Ga₃Al₂O₆(AsO₄) in No. 31 by G0W0@r²SCAN => one-shot GW band gap 6.28 eV
HgSn(BO₃)₂ in No. 148 by G0W0@r²SCAN => one-shot GW band gap 4.24 eV
Ge₁₀Se₁₇F₆ in No. 5 by G0W0@r²SCAN => one-shot GW band gap 2.73 eV
Zn2Sb(BO3)3 in C2/c by G0W0@r²SCAN => one-shot GW band gap 5.24 eV
Y₂MgGeO₆ in No. 146 by G0W0@r²SCAN => one-shot GW band gap 7.33 eV
Cs₃K₃Ba₄Ta₂O₁₂ in No. 12 by G0W0@r²SCAN => one-shot GW band gap 4.60 eV
BaSrTe2 in R-3m by G0W0@r²SCAN => one-shot GW band gap 3.08 eV
gallium antimonate in No. 113 by G0W0@r²SCAN => one-shot GW band gap 3.68 eV
zirconium tungstate in No. 5 by G0W0@r²SCAN => one-shot GW band gap 3.11 eV [observed: ZrW2O8 (P213): band gap 4.0 eV]
Ga₂AlSe₂S₂ in No. 164 by G0W0@r²SCAN => one-shot GW band gap 2.86 eV
reedmergnerite (NaSi₃BO₈) by G0W0@r²SCAN => one-shot GW band gap 9.08 eV
TlGeAsO₆ in No. 10 by G0W0@r²SCAN => one-shot GW band gap 2.73 eV
Na4(BH4)3Br in P-42m by G0W0@r²SCAN => one-shot GW band gap 9.26 eV
Ge₅O(AsO₄)₆ in No. 148 by G0W0@r²SCAN => one-shot GW band gap 6.11 eV
Mg3WN4 in Pmn21 by G0W0@r²SCAN => one-shot GW band gap 5.31 eV
AlTi₄Ge₂AsO₁₆ in No. 51, against: water by G0W0@r²SCAN => one-shot GW band gap 3.17 eV
ordered SnSe₁.₅S₀.₅ in No. 59 by G0W0@r²SCAN => one-shot GW band gap 1.42 eV